Computed values

compound & symmetry & case & functional & remark & result & experimental value \\
\hline
Hf$_2$ScN$_3$ & No. 71 & - & PET-OMAD-S (machine-learned potential) & - & polycrystalline transverse sound velocity 3.935 km s⁻¹; θ$_D$ from the mean sound velocity 577.7 K & - \\
(110)-oriented thortveitite-type indium pyrosilicate surface & - & 5.2 Å thick film & GGA-PBEsol & - & surface energy per unit area 0.97 J m⁻² & - \\
Ta3NbN4 & C2 & - & PET-OMAD-S (machine-learned potential) & - & modulus of rigidity (Hill average) 195.5 GPa; Hill-averaged Young's modulus 484.4 GPa; highest zone-center phonon frequency of the computed cell 554.4 cm^-1; ΔE$_{mix}$ vs. I41md NbN and I41md TaN -4.628 meV atom⁻¹; Poisson's ratio from the Hill-averaged bulk and shear moduli 0.239; isotropic aggregate V$_P$ 6.506 km s⁻¹ & - \\
L12 LuPd$_3$ & - & Ti-for-Lu substitution ($\mathrm{Ti_{Lu}}$), 25% Ti-doped & GGA-PBEsol & doubtful & mean density of states in a window of roughly ±0.4 eV centred on E$_F$ 0.429 states/eV per atom & - \\
CuTe & Fm-3m & (110) surface, 9.5 Å film & GGA-PBEsol & - & calculated electronic band gap 0.00 eV & - \\
(11-20)-oriented ZnSiSb$_2$ surface & No. 160 & 4.3 Å thick film & GGA-PBEsol & - & ionization energy 4.97 eV & - \\
FePd (iron palladium) & No. 194 & - & MACE-MPA-0 (machine-learned potential) & - & bulk modulus K 164 GPa & - \\
2H-MoTe2 & P63/mmc & sheet, 2 layers & rVV10 & - & calculated electronic band gap 0.92 eV & MoTe2 (P63/mmc): optical gap = 1.07 eV (film, 2 layers, room-temperature photoluminescence) \\